formula	symmetry	system	theory	remark	result	expt.
t-hafnium oxide (1 0 0) surface	-	t_film = 10.8 Å	DFT-r2SCAN	-	electron affinity 1.7 eV	HfO2 (phase not stated): electron affinity = 2.7 eV
monoclinic SnGeSi4N8	Pm, no. 6	v_N⁰ (site 3 of 8), simulation box of 28 atoms	DFT-HSE06	doubtful	calculated widest gap near the Fermi level 1.306 eV; net spin moment of the cell 0.000 μB; largest spin moment on one atom 0.000 μB	-
monoclinic InGa5P3As3	Pm, no. 6	-	DFT-PBEsol	-	volume 22 Å³/atom	-
MgCd2SeTe2	P3m1	I substituting for Te (next to 4 Cd), 1 in 8	DFT-PBEsol	-	calculated gap between filled and empty levels 0.000 eV	-
titanium dioxide-II	Pbcn, no. 60	He_i⁰, 24-atom cell, O-rich growth conditions	DFT-r2SCAN	-	defect formation energy 1.8 eV	-
ZrSi2-type hafnium disilicide	-	-	DFT-PBEsol	-	lattice constant a 3.654 Å; lattice constant b 14.38 Å; lattice constant c 3.636 Å	a = 3.677, b = 14.55, c = 3.649 Å (X-ray diffraction, on the paper's own axes)
rhombohedral AlInGa2O6	R3, no. 146	-	mBJ	-	mean electron mass 0.33 m_e	-
trigonal RuCoNiGe6 (11-20) surface	P3m1, no. 156	t_film = 8.1 Å	DFT-PBE	-	mean distance to the nearest neighbour 2.416 Å; distance between the film's outermost nuclei 6.417 Å; shortest distance between two atoms 2.313 Å	-
orthorhombic SnO (tin monoxide)	Pmn21, no. 31	-	PBE0@PBE	-	calculated smallest direct gap 3.401 eV	SnO (P4/nmm): smallest direct gap = 2.5 eV
rhombohedral Au5Bi	R32, no. 155	-	DFT-PBE	-	density of states within about 0.4 eV of the Fermi level 0.303 states/eV per atom	-
orthorhombic Si2CGe	Pmn21, no. 31	-	GFN1-xTB (tight binding)	-	bulk modulus 103 GPa	-
rhombohedral SnGe3	R3m, no. 160	v_Sn⁰, 28-atom cell, Sn-rich growth conditions	PET-OMat-S (machine-learned potential)	-	defect formation energy 2.0 eV	-
orthorhombic AlNbO4 (aluminum niobate)	Cmmm, no. 65	(0 1 0)-oriented surface, t_film = 9.7 Å	DFT (LDA)	-	mean distance to the nearest neighbour 1.889 Å; distance between the film's outermost nuclei 8.968 Å; shortest distance between two atoms 1.830 Å	-
WMoTe4	-	P_Te (site 2 of 4) in a sheet, doped with 4.17% phosphorus	DFT-PBEsol	-	height between the outermost atoms 4.222 Å; mean distance from the doped site to its 3 nearest neighbours 2.435 Å; change in area per atom -1.143 %	-
Sn2Se3S	-	Ga_Sn (next to 6 Se) in a sheet, substituted fraction x = 1/12	DFT-PBEsol	-	work function 6.2 eV	-
rhombohedral As3P (10-11) surface	R-3m, no. 166	t_film = 5.4 Å	SCAN	doubtful: the gap is so narrow that the bands may be crossed or inverted	calculated smallest direct gap 0.107 eV	-
BaSrBiCl	P4/mmm	(110) surface, 9.9 Å film	PBE+D3(BJ)	doubtful: it includes the strain energy of another functional's geometry	surface energy 0.4 J/m2	-
triclinic GaAl3P2As2	P1, no. 1	Al_Ga⁰, supercell size: 32 atoms, reference: pure elements	DFT-PBE	doubtful: it includes the strain energy of another functional's geometry	defect formation energy -0.4 eV	-
wurtzite MgTe	P63mc	(10-10) surface, 4.0 Å film	LAK	doubtful: it includes the strain energy of another functional's geometry	surface energy 0.3 J/m2	-
cubic C (carbon)	Fd-3m, no. 227	(1 1 1)-oriented surface, 6.2 Å slab, dangling bonds saturated with H	HSE06@PBE	-	calculated band gap 3.7 eV	C (diamond, Fd-3m): band gap = 5.45 eV (undoped)
1T-titanium diselenide	-	atomically thin sheet, 2-layer-thick film	PBE+D3(BJ)	-	work function 5.3 eV	-
sudburyite (PdSb)	P63/mmc	(11-20) surface, 8.1 Å film	DFT (LDA)	-	surface energy 1.0 J/m2	-
hexagonal YSeH	P-6m2, no. 187	-	DFT-PBE	-	calculated band gap 1.5 eV	-
monoclinic HfPt2Se5Te	Cm, no. 8	-	optB88-vdW	-	energy of formation -0.6 eV/atom	-
rhombohedral GeSiCSn (11-20) surface	R3m, no. 160	t_film = 3.7 Å	DFT-PBEsol	-	surface energy 0.9 J/m2	-
orthorhombic CaAg (0 0 1) surface	Cmcm, no. 63	t_film = 18.3 Å	DFT-r2SCAN	-	work function 3.1 eV	-
FeNiSi2	P21	(100) surface, 8.9 Å film	DFT-PBE	doubtful	work function 4.6 eV	-
orthorhombic ZrTi3O8	C222, no. 21	v_Ti⁰ (site 2 of 2), supercell size: 36 atoms, reference: pure elements	DFT-PBE	doubtful: the run may have ended in a false, metastable or unconverged electronic or spin state	defect formation energy 15.2 eV	-
orthorhombic HgGeSe2 (1 0 0) surface	Pmn21, no. 31	t_film = 5.9 Å	DFT-PBE	-	electron affinity 4.6 eV	-
NiAs-type SnCu (10-10) surface	-	t_film = 10.7 Å	DFT-PBEsol	doubtful	density of states within about 0.2 eV of the Fermi level 0.468 states/eV per atom	-
trigonal CaMn2Sb2	P-3m1, no. 164	Pb_Sb, substituted fraction x = 1/12	PET-OMat-S (machine-learned potential)	-	substitution energy 1.0 eV	-
CdCl2	-	sheet	DFT-PBEsol	-	lattice constant a 3.815 Å; height between the outermost atoms 2.876 Å	-